With HSE06, we obtain for Na2Ti3Cl8 (C2/m) a largest unsigned sphere-projected magnetic moment among titanium sites of 1.57 Bohr magnetons.
With HSE06, we obtain for FeP3O11 (C2/c) a largest unsigned sphere-projected magnetic moment among iron sites of 4.14 Bohr magnetons.
Calculations on Ba4Fe2PtO10 (Cmce) with HSE06 yield a largest unsigned sphere-projected magnetic moment among iron sites of 3.38 Bohr magnetons and a largest unsigned sphere-projected magnetic moment among oxygen sites of 0.10 Bohr magnetons.
Calculations on Sr3Mn2FeO9 (P-3m1) with HSE06 yield a largest unsigned sphere-projected magnetic moment among iron sites of 3.92 Bohr magnetons, a largest unsigned sphere-projected magnetic moment among manganese sites of 2.64 Bohr magnetons and a largest unsigned sphere-projected magnetic moment among oxygen sites of 0.20 Bohr magnetons.
With HSE06, we obtain for Na2CdMoF8 (C2/m) a largest unsigned sphere-projected magnetic moment among molybdenum sites of 1.09 Bohr magnetons.
Calculations on Ag3Mg4Mo6O24 (P-1) with HSE06 yield a largest unsigned sphere-projected magnetic moment among silver sites of 0.19 Bohr magnetons.
With HSE06, we obtain for LiCoPO4 (Pnma) a largest unsigned sphere-projected magnetic moment among cobalt sites of 2.63 Bohr magnetons. When it is measured, the ordered moment is 3.54 μB (for Co, at a low temperature, by neutron diffraction, on a single crystal).
Calculations on lacunar spinel GaTi4S8 with HSE06 yield a largest unsigned sphere-projected magnetic moment among titanium sites of 0.62 Bohr magnetons.
With HSE06, we obtain for Y3Fe2Ga3O12 garnet a largest unsigned sphere-projected magnetic moment among iron sites of 4.09 Bohr magnetons.
Calculations on Mn2CrF6 (P42/mnm) with HSE06 yield a largest unsigned sphere-projected magnetic moment among manganese sites of 4.23 Bohr magnetons and a largest unsigned sphere-projected magnetic moment among chromium sites of 3.17 Bohr magnetons.
Calculations on GdAg2FeO4 (P-3m1) with HSE06 yield a largest unsigned sphere-projected magnetic moment among gadolinium sites of 6.84 Bohr magnetons and a largest unsigned sphere-projected magnetic moment among iron sites of 4.11 Bohr magnetons.
With HSE06, we obtain for Tl2FeSbO6 (P1) a largest unsigned sphere-projected magnetic moment among iron sites of 3.45 Bohr magnetons, a largest unsigned sphere-projected magnetic moment among thallium sites of 0.15 Bohr magnetons and a largest unsigned sphere-projected magnetic moment among oxygen sites of 0.12 Bohr magnetons.
Calculations on Cu4OF6 (P1) with HSE06 yield a largest unsigned sphere-projected magnetic moment among copper sites of 0.80 Bohr magnetons and a largest unsigned sphere-projected magnetic moment among oxygen sites of 0.13 Bohr magnetons.
Calculations on CeVO3 (P21/c) with HSE06 yield a largest unsigned sphere-projected magnetic moment among vanadium sites of 1.49 Bohr magnetons and a largest unsigned sphere-projected magnetic moment among cerium sites of 0.94 Bohr magnetons. When CeVO3 (distorted perovskite, Pnma) is measured, the ordered moment is 1.2 μB (for V, 4.2 K, neutron diffraction).
Calculations on CaMn(PO4)2 (P-3) with HSE06 yield a largest unsigned sphere-projected magnetic moment among manganese sites of 2.61 Bohr magnetons.
Calculations on CrF3 (P4/mbm) with HSE06 yield a largest unsigned sphere-projected magnetic moment among chromium sites of 2.42 Bohr magnetons. In experiments on CrF3 (rhombohedral VF3 type, R-3c), the ordered moment is 3 μB (for Cr, neutron diffraction).
Calculations on SrMnSnBr6 (P-31c) with HSE06 yield a largest unsigned sphere-projected magnetic moment among manganese sites of 4.56 Bohr magnetons.
With HSE06, we obtain for Rb2CeNb2O7 (Cmcm) a largest unsigned sphere-projected magnetic moment among cerium sites of 0.96 Bohr magnetons.
With HSE06, we obtain for BaCrSn2F8 (P-1) a largest unsigned sphere-projected magnetic moment among chromium sites of 3.00 Bohr magnetons.
Calculations on RbNa2CrF8 (P-1) with HSE06 yield a largest unsigned sphere-projected magnetic moment among chromium sites of 1.63 Bohr magnetons and a largest unsigned sphere-projected magnetic moment among fluorine sites of 0.48 Bohr magnetons.
With HSE06, we obtain for AgFeBr4 (P-42c) a largest unsigned sphere-projected magnetic moment among iron sites of 3.93 Bohr magnetons and a largest unsigned sphere-projected magnetic moment among bromine sites of 0.13 Bohr magnetons.
With HSE06, we obtain for AgCd3(CO3)4 (C2) a largest unsigned sphere-projected magnetic moment among silver sites of 0.40 Bohr magnetons and a largest unsigned sphere-projected magnetic moment among oxygen sites of 0.11 Bohr magnetons.
With HSE06, we obtain for Cr2MoSiO6 (P1) a largest unsigned sphere-projected magnetic moment among chromium sites of 3.02 Bohr magnetons and a largest unsigned sphere-projected magnetic moment among molybdenum sites of 1.57 Bohr magnetons.
With HSE06, we obtain for MgCr2O2(PO4)2 (P1) a largest unsigned sphere-projected magnetic moment among chromium sites of 1.90 Bohr magnetons and a largest unsigned sphere-projected magnetic moment among oxygen sites of 0.47 Bohr magnetons.
With HSE06, we obtain for Li8TaO6 (P-1) a largest unsigned sphere-projected magnetic moment among tantalum sites of 0.38 Bohr magnetons.
With HSE06, we obtain for K2Cu2MnBr6 (C2/m) a largest unsigned sphere-projected magnetic moment among manganese sites of 4.55 Bohr magnetons.
Calculations on MgMnSnF6 (P312) with HSE06 yield a largest unsigned sphere-projected magnetic moment among manganese sites of 4.27 Bohr magnetons.
With HSE06, we obtain for MgMnGa2O6 (R3) a largest unsigned sphere-projected magnetic moment among manganese sites of 2.67 Bohr magnetons.
With HSE06, we obtain for AcMoO3 (Imma) a largest unsigned sphere-projected magnetic moment among molybdenum sites of 1.60 Bohr magnetons.
Calculations on VO(H2PO4)2 (P4/ncc) with HSE06 yield a largest unsigned sphere-projected magnetic moment among vanadium sites of 0.73 Bohr magnetons and a largest unsigned sphere-projected magnetic moment among oxygen sites of 0.11 Bohr magnetons.
Calculations on Ba4HgI5 (Immm) with HSE06 yield a largest unsigned sphere-projected magnetic moment among mercury sites of 0.44 Bohr magnetons.
With HSE06, we obtain for Ra2NpO2(PO4)2 (C2/m) a largest unsigned sphere-projected magnetic moment among neptunium sites of 0.80 Bohr magnetons.